DFT results

* A15 Nb3Si: r2SCAN+SOC D(E) averaged from about 0.4 eV below to about 0.4 eV above EF 1.044 states/eV per atom
* Fe6Ge4Mg, (0001)-oriented slab, ca. 13 Å thick, in the ordered crystal's own setting, outermost Ge sites occupied by Pb: DFT (r2SCAN) net spin moment 1.27 μB per atom
* PPt6Y2(0001) surface (R-3m), thickness t = 17.0 Å: PET-OMAD-S (machine-learned potential) surface energy per unit area 1.07 J/m^2
* CPSb2Ti4 (P-3m1), As substituting for Sb, 1 in every 8 substituted: MGGAC D(E) averaged from about 0.4 eV below to about 0.4 eV above EF 0.573 states/eV per atom
* Fe5GaIr5Ni (P1): hybrid DFT (HSE06) (remark: not the ground state; doubtful: it includes the strain energy of another functional's geometry) formation energy per atom -0.20 eV atom⁻¹
* NbO4Ti(100) surface (Pmma), thickness t = 7.8 Å: DFT (LDA) D(E) averaged from about 0.2 eV below to about 0.2 eV above EF 0.592 states/eV per atom, spin polarisation of the electronic states near the Fermi level 8.62 %, maximum site-projected spin moment 0.534 μB
* NbTe4W (P-3m1): r2SCAN+rVV10 lattice parameter a 3.611 Å, length of lattice vector c 28.17 Å
* CMgTi2(11-20) surface (R3m), thickness t = 4.6 Å: DFT (r2SCAN) WF 3.32 eV
* Te4VZr (P2/m): TM (remark: doubtful: it includes the strain energy of another functional's geometry) formation energy per atom -0.63 eV atom⁻¹
* SrPb2Te3 (P-3m1), (11-20) surface, 6.9 Å film: r2SCAN+rVV10 E_vac − E_CBM 3.75 eV
* Pb3SSn2Te4 (R3m): hybrid DFT (HSE06) computed lowest direct bandgap 0.847 eV
* Be3Cd2Se7Zn2 (Cm), As substituting for Se (site 2 of 7), 1 in every 21 substituted: DFT (r2SCAN) substitution energy E_sub 2.38 eV
* BiIn2Pd4SbZr4 (I-4): DFT (r2SCAN) harmonic mean of the directional hole effective masses 0.587 m_0, energy of mixing ΔE_mix (reference states: Zr2Pd2InSb and Zr2Pd2InBi, both in space group I-42d) 0.557 meV per atom
* Ag2Al2Sr(110) surface (P4/nmm), thickness t = 6.6 Å: PET-OMat-S (machine-learned potential) surface energy per unit area 0.71 J/m^2
* Pt3Rh(11-20) surface (R-3m), thickness t = 4.1 Å: DFT (r2SCAN) WF 5.14 eV
* B2ErFe2 (I4/mmm): MACE-MPA-0 (machine-learned potential) cell volume per atom 12.1 Å3/atom [lab value: volume = 11.60 Å³/atom (diffraction)]